Computed values

Mn6RuPdN2 [P4/mmm]; DFT-PBE (remark: doubtful); total magnetic moment per atom 1.20 Bohr magnetons per atom
Co3Cu [I4/mmm]; DFT-PBE; total magnetic moment per atom 1.27 Bohr magnetons per atom
FeGaO3 [R32]; PBEsol0; total magnetic moment per atom 0.00 Bohr magnetons per atom; vs experimental value: FeGaO3 (orthorhombic Pc2_1n, Pna21): saturation moment per atom 0.09 μB (ceramic, 5 K, vibrating sample magnetometry)
FeCoCu [P3m1], on the lattice of FeCoPt; DFT-PBEsol (remark: doubtful); total magnetic moment per atom 1.39 Bohr magnetons per atom
WMo2ReS8 [P3m1]; DFT-r2SCAN; total magnetic moment per atom 0.07 Bohr magnetons per atom
TiPt [Pm-3m], in the HfPt lattice; PW91; total magnetic moment per atom 0.00 Bohr magnetons per atom
HfCoNiSi2 [I-4m2]; DFT-PBE; total magnetic moment per atom 0.15 Bohr magnetons per atom
FePtNi2 [Pmm2]; vdW-DF; total magnetic moment per atom 1.20 Bohr magnetons per atom